In experiments on Ba2ZnReO6 (Fm-3m), a = 8.106 Å (300 K, synchrotron X-ray powder diffraction). We ran PBE on double perovskite Ba$_{2}$ZnReO$_{6}$ and found that its ρ is 7.539 g cm⁻³, its average nearest-neighbor distance is 2.152 Å, its unit cell dimension a is 8.184 Å and its avg. NN distance at the Re site (6 neighbors) is 1.940 Å.

We ran rVV10 on GeSc$_{2}$Te$_{4}$ (R3m, no. 160) and found that its ρ is 5.277 g cm⁻³, its average nearest-neighbor distance is 2.880 Å, its unit cell dimension a is 4.140 Å, its c-axis lattice parameter is 42.79 Å and its avg. NN distance at the Sc site (6 neighbors) is 2.962 Å.

We ran PBEsol on MnFeCoSn (F-43m) (remark: doubtful) and found that its ρ is 9.387 g cm⁻³.

When Ga3AlO6 (R32) is calculated with PBEsol, the ρ is 5.843 g cm⁻³, the average nearest-neighbor distance is 1.905 Å, the unit cell dimension a is 4.948 Å, the c-axis lattice parameter is 26.71 Å and the avg. NN distance at the Ga site (6 neighbors) is 2.003 Å.

We ran LDA on Co$_{6}$ZnGeC$_{2}$ (P4/mmm, no. 123) and found that its ρ is 8.785 g cm⁻³, its average nearest-neighbor distance is 1.966 Å, its unit cell dimension a is 3.648 Å, its c-axis lattice parameter is 7.322 Å and its avg. NN distance at the Co site (2 neighbors) is 1.830 Å.

Experimentally, BAs (F-43m) has a density of 5.22 g/cm³. When BAs (P3m1) is calculated with rev-vdW-DF2, the ρ is 3.889 g cm⁻³, the average nearest-neighbor distance is 1.956 Å, the unit cell dimension a is 3.388 Å, the c-axis lattice parameter is 7.364 Å and the avg. NN distance at the As site (3 neighbors) is 1.956 Å.

When NbSiCSn (P3m1, no. 156) is calculated with PBE, the ρ is 5.619 g cm⁻³, the average nearest-neighbor distance is 2.203 Å, the unit cell dimension a is 3.468 Å, the c-axis lattice parameter is 14.29 Å and the mean distance between the Nb site and its first-shell neighbors is 2.538 Å.

We ran PBE on NbSiC2 (P63mc) and found that its ρ is 4.854 g cm⁻³, its average nearest-neighbor distance is 1.967 Å, its unit cell dimension a is 3.206 Å, its c-axis lattice parameter is 11.14 Å and its avg. NN distance at the Nb site (4 neighbors) is 2.087 Å.

When AlNO4 (I-4) is calculated with PBEsol, the ρ is 2.662 g cm⁻³, the average nearest-neighbor distance is 1.441 Å, the unit cell dimension a is 4.535 Å, the c-axis lattice parameter is 6.369 Å and the avg. NN distance at the N site (4 neighbors) is 1.372 Å.

When PdCo$_{3}$Si$_{4}$ (R3, no. 146) is calculated with PBE, the ρ is 7.005 g cm⁻³, the average nearest-neighbor distance is 2.349 Å, the unit cell dimension a is 6.389 Å, the c-axis lattice parameter is 7.957 Å and the avg. NN distance at the Pd site (13 neighbors) is 2.624 Å.

We ran PBEsol on ZrSiC$_{2}$ (P3m1, no. 156) and found that its ρ is 4.520 g cm⁻³, its average nearest-neighbor distance is 1.980 Å, its unit cell dimension a is 3.316 Å, its c-axis lattice parameter is 11.06 Å and its avg. NN distance at the Zr site (4 neighbors) is 2.133 Å.

When AgCd (Fd-3m) is calculated with PBEsol, the ρ is 10.04 g cm⁻³, the average nearest-neighbor distance is 2.871 Å, the unit cell dimension a is 6.631 Å and the avg. NN distance at the Ag site (8 neighbors) is 2.871 Å.

We ran LDA on Zn$_{4}$SO$_{7}$ (F$\bar{4}$3m, no. 216) and found that its ρ is 5.011 g cm⁻³, its average nearest-neighbor distance is 1.757 Å, its unit cell dimension a is 8.131 Å and its avg. NN distance at the S site (6 neighbors) is 1.712 Å.

We ran PBEsol on Sr$_{2}$AlMnO$_{5}$F (Pmmm, no. 47) (remark: not the ground state) and found that its ρ is 5.451 g cm⁻³, its average nearest-neighbor distance is 2.034 Å, its unit cell dimension a is 3.770 Å, its unit cell dimension b is 3.814 Å, its c-axis lattice parameter is 7.546 Å and its avg. NN distance at the Al site (6 neighbors) is 1.892 Å.

We ran PBEsol on PbHfO$_{3}$ (I4/m, no. 87) and found that its ρ is 8.615 g cm⁻³, its average nearest-neighbor distance is 2.017 Å, its unit cell dimension a is 13.02 Å, its c-axis lattice parameter is 3.944 Å and its minimum pair distance r$_{min}$ around Pb sites is 2.222 Å.

When MnAlSn (P4/nmm) is calculated with PBEsol, the ρ is 6.597 g cm⁻³, the average nearest-neighbor distance is 2.619 Å, the unit cell dimension a is 4.060 Å, the c-axis lattice parameter is 6.127 Å and the avg. NN distance at the Sn site (9 neighbors) is 2.799 Å.

When NbWGeSi$_{3}$ (Amm2, no. 38) is calculated with PBEsol, the ρ is 8.404 g cm⁻³, the average nearest-neighbor distance is 2.650 Å, the unit cell dimension a is 4.609 Å, the unit cell dimension b is 4.604 Å, the c-axis lattice parameter is 8.074 Å and the avg. NN distance at the Nb site (10 neighbors) is 2.668 Å.

When Sn2GePb (Pmm2) is calculated with PBE, the ρ is 6.168 g cm⁻³, the average nearest-neighbor distance is 2.785 Å, the unit cell dimension a is 4.581 Å, the unit cell dimension b is 4.628 Å, the c-axis lattice parameter is 6.568 Å and the avg. NN distance at the Pb site (4 neighbors) is 2.858 Å.

When NbTi3Si4 (Pmmm) is calculated with PBEsol, the ρ is 4.990 g cm⁻³, the average nearest-neighbor distance is 2.590 Å, the unit cell dimension a is 3.555 Å, the unit cell dimension b is 4.308 Å, the c-axis lattice parameter is 7.581 Å and the avg. NN distance at the Nb site (12 neighbors) is 2.765 Å.

When ordered Mg$_{0.5}$Cd$_{0.5}$Se (R$\bar{3}$m, no. 166) is calculated with PBEsol, the ρ is 5.721 g cm⁻³, the average nearest-neighbor distance is 2.759 Å, the unit cell dimension a is 3.928 Å, the c-axis lattice parameter is 19.20 Å and the avg. NN distance at the Cd site (6 neighbors) is 2.809 Å.

We ran PBE on La$_{2}$PbSnO$_{6}$ (R$\bar{3}$, no. 148) and found that its ρ is 7.022 g cm⁻³, its average nearest-neighbor distance is 2.205 Å, its unit cell dimension a is 6.221 Å, its c-axis lattice parameter is 14.81 Å and its avg. NN distance at the Sn site (6 neighbors) is 2.108 Å.

When AlB$_{2}$Sb$_{3}$ (P3m1, no. 156) is calculated with PBE+D3(BJ), the ρ is 5.863 g cm⁻³, the average nearest-neighbor distance is 2.376 Å, the unit cell dimension a is 3.628 Å, the c-axis lattice parameter is 20.57 Å and the avg. NN distance at the Sb site (3 neighbors) is 2.409 Å.

We ran PBE on TaTi3 (Fm-3m) and found that its ρ is 7.750 g cm⁻³, its average nearest-neighbor distance is 2.827 Å, its unit cell dimension a is 6.528 Å and its avg. NN distance at the Ti site (8 neighbors) is 2.827 Å.

We ran PBE+D3(BJ) on Ta$_{2}$SnS$_{6}$ (C2/m, no. 12) and found that its ρ is 6.260 g cm⁻³, its average nearest-neighbor distance is 2.503 Å, its unit cell dimension a is 11.42 Å, its unit cell dimension b is 3.212 Å, its c-axis lattice parameter is 10.21 Å and its β (conventional cell) is 107.6 °.

Experimentally, unstrained PbSe (Fm-3m) has a density of 8.15 g/cm³ (300 K). When clausthalite (PbSe) (-0.8% uniaxial strain along [110]) is calculated with PBEsol, the ρ is 8.383 g cm⁻³, the average nearest-neighbor distance is 3.047 Å, the distance from selenium to the closest atom in its first coordination shell is 3.047 Å, the longest center-to-vertex distance in the Se coordination polyhedron is 3.053 Å and the average lateral strain is 0.261 %.

When Mo3Ag (Pm-3n) is calculated with PBE, the ρ is 10.28 g cm⁻³, the average nearest-neighbor distance is 2.593 Å, the unit cell dimension a is 5.038 Å and the avg. NN distance at the Ag site (12 neighbors) is 2.816 Å.

When Pb2ZrTiO6 (R3m) is calculated with PBE, the ρ is 7.778 g cm⁻³, the average nearest-neighbor distance is 2.067 Å, the unit cell dimension a is 5.777 Å and the c-axis lattice parameter is 14.39 Å.

When HfZrTaN3 (P3m1) is calculated with LDA, the ρ is 12.40 g cm⁻³, the average nearest-neighbor distance is 2.207 Å, the unit cell dimension a is 3.146 Å, the c-axis lattice parameter is 7.697 Å and the avg. NN distance at the Zr site (6 neighbors) is 2.264 Å.

We ran PBE on ordered Ge$_{0.75}$Sn$_{0.25}$ (P3m1, no. 156) and found that its ρ is 5.183 g cm⁻³, its average nearest-neighbor distance is 2.568 Å, its unit cell dimension a is 4.208 Å, its c-axis lattice parameter is 14.07 Å and its avg. NN distance at the Sn site (4 neighbors) is 2.742 Å.

Experiment gives ZnS (F-43m) a density of 4.079 g/cm³ (cubic, single crystal, 302 K) and a = 5.409 Å (β, 300 K). When zinc blende ZnS (F$\bar{4}$3m, no. 216) is calculated with PBE+D3(BJ), the ρ is 4.162 g cm⁻³, the average nearest-neighbor distance is 2.329 Å, the unit cell dimension a is 5.377 Å and the minimum pair distance r$_{min}$ around Zn sites is 2.329 Å.

We ran PBEsol on HfGeO4 (P-4m2) and found that its ρ is 8.407 g cm⁻³, its unit cell dimension a is 3.414 Å and its c-axis lattice parameter is 5.339 Å.

When Zr$_{3}$CN$_{2}$ (C2/m, no. 12) (C2/m order with 50% unlike pairs) is calculated with PBE, the ρ is 6.971 g cm⁻³, the average nearest-neighbor distance is 2.303 Å, the unit cell dimension a is 17.02 Å, the unit cell dimension b is 3.279 Å, the c-axis lattice parameter is 5.678 Å and the β (conventional cell) is 109.4 °.